Simulation summary

monoclinic Na3In2Cl5 (sodium indium chloride) (C2/m, no. 12), using the Na3Ag2Cl5 cell parameters by PBE0@PBE -> theoretical minimum vertical band gap 3.961 eV
tetragonal ordered In0.5Al0.5N (P-4m2, no. 115) by HSE06 -> theoretical minimum vertical band gap 2.268 eV; vs lab value: In0.5Al0.5N (alloy, wurtzite, P63mc): optical gap = 2.56 eV (film, sputtered on sapphire, degenerate n-type 10^20-10^21 cm-3, Burstein-Moss shifted)
Pb2BiVO6 (Pmm2) by GGA-PBE -> theoretical minimum vertical band gap 1.373 eV
hexagonal ordered W0.5Mo0.5SeTe (P-6m2, no. 187), [11-20] axis strained by +2%, remaining dimensions unchanged by HSE06@PBE -> theoretical minimum vertical band gap 1.192 eV
Pb3Ti2SnO9 (Pm), +1% biaxial strain in the (001) plane by PBE+U -> theoretical minimum vertical band gap 2.457 eV
tetragonal ceria (I41/amd, no. 141) by B3LYP+D3(BJ)-ATM -> theoretical minimum vertical band gap 3.802 eV; vs lab value: CeO2 (cubic fluorite, Fm-3m): smallest direct gap = 3.27 eV (powder, UV-vis absorption)
Mg3ZnO4 (R-3m) by TPSS -> theoretical minimum vertical band gap 3.693 eV
hexagonal ordered W0.5Mo0.5SSe (P-6m2, no. 187), +0.5% strain applied along the [1-100] axis by PBE+D3(BJ) -> theoretical minimum vertical band gap 0.648 eV; vs lab value: W0.5Mo0.5SSe (alloy, P63/mmc): optical gap = 1.74 eV (nanostructure, UV-Vis absorbance)